Computed values

Crystal; Space group; Case; expt.; Functional; Remark; Result
GdBi2O4I; P4/mmm; -; a = 3.926, c = 9.578 Å (powder, diffraction); DFT-PBEsol; -; "a 3.918 angstrom; cell length c 9.509 angstrom; volumetric mass density 8.717 g/cm³; average nearest-neighbour interatomic distance 2.430 angstrom; shortest Gd–X distance (X in the first shell) 2.403 angstrom; maximum distance from Gd to its first-shell neighbors 2.403 angstrom"
Hf2N6Nb3Zr; No. 156; -; -; AM05; doubtful: it includes the strain energy of another functional's geometry; formation energy from the elements -1.5 eV/atom
hexagonal Si2W; No. 180; -4.5% biaxial strain in the (0001) plane, other dimensions held; Si2W (I4/mmm): highest zone-centre phonon 450 cm⁻¹ (film, Raman scattering); DFT-PBE; without LO-TO splitting; maximum zone-center phonon frequency (no LO-TO splitting) 482 cm^-1
As2CdS6Sn; -; nanosheet; -; DFT-PBE; -; calculated band-gap energy 1.1 eV
orthorhombic Ba2Cu3LaO7; -; at 2.5 GPa; -; DFT-r2SCAN; doubtful; density of states within about 0.4 eV of the Fermi energy 0.280 states/eV per atom
Cd4PbS5; No. 139; -; -; DFT (LDA); -; volume 20 Å3/atom
CuSe; No. 225; -; -; PBEsol+D3(BJ); -; "density of states within about 0.2 eV of the Fermi energy 0.518 states/eV per atom; mean Fermi velocity ⟨vF⟩ 8.294 10⁵ m/s"
ScB3N4; Imm2; on the lattice of AlB3N4; -; r2SCAN+rVV10; -; density of states within about 0.2 eV of the Fermi energy 0.170 states/eV per atom
Cs2GeCl6; Fm-3m; -0.75% biaxial strain in the (001) plane; -; DFT-PBE; -; "strain-induced change in total energy 0.223 meV/atom; mean biaxial stress (tension positive) -0.141 GPa"
ordered Si0.5Ge0.5; No. 194; -; -; DFT (LDA); -; volume 17 Å3/atom
ClLiNNb; No. 187; at 3 GPa; -; DFT-PBEsol; -; volume change -4.315 %
hcp Fe; No. 194; -; Fe (Im-3m): volume 11.76 Å³/atom (298 K, diffraction); PET-OMat-S (machine-learned potential); -; volume 10 Å3/atom
Br2HfN2Zr; -; nanosheet, +6% uniaxial strain in its plane, at right angles to a shortest lattice vector, other dimensions held; -; DFT-PBE; -; orientationally averaged effective hole mass (harmonic average) 1.379 m0
O7ScSi2Y; No. 5; +1.6% biaxial strain in the (100) plane; -; DFT-r2SCAN; doubtful; orientationally averaged effective hole mass (harmonic average) 3.176 m0
HfSi; No. 194; at 6 GPa; HfSi (Pnma) at ambient pressure: volume 16.97 Å³/atom (diffraction); PET-OMat-S (machine-learned potential); -; volume 19 Å3/atom
GaInN3Sc; No. 156; -; -; PET-OMAD-S (machine-learned potential); -; formation energy from the elements -0.7 eV/atom
PbSiGe2; Pmm2; +6.75% shear strain between [100] and [001]; -; DFT-r2SCAN; -; density of states within about 0.2 eV of the Fermi energy 0.072 states/eV per atom
ScAlO3 perovskite; Pnma; -1.5% biaxial strain in the (010) plane; -; DFT-PBEsol; -; calculated smallest direct gap 4.889 eV
Al2As3In; No. 156; -; -; PBE0@PBE; -; calculated band-gap energy 2.2 eV
YGaAl2O6; R3; -; -; SevenNet-0 (machine-learned potential); without LO-TO splitting; maximum zone-center phonon frequency (no LO-TO splitting) 689 cm^-1
LaMg2O6Ta; No. 12; -; -; HSE06@PBE; -; calculated band-gap energy 4.8 eV
Ga4S2SeTe; No. 156; -1.6% biaxial strain in the (0001) plane; -; PBE+D3(BJ); -; strain perpendicular to the (0001) plane 0.911 %
Cu3TaTe4; P-43m; -; -; DFT-HSE06; -; calculated smallest direct gap 2.301 eV
ordered AlAs0.5Sb0.5; No. 160; -; -; PET-MAD-S 1.6 (machine-learned potential); -; formation energy from the elements -0.4 eV/atom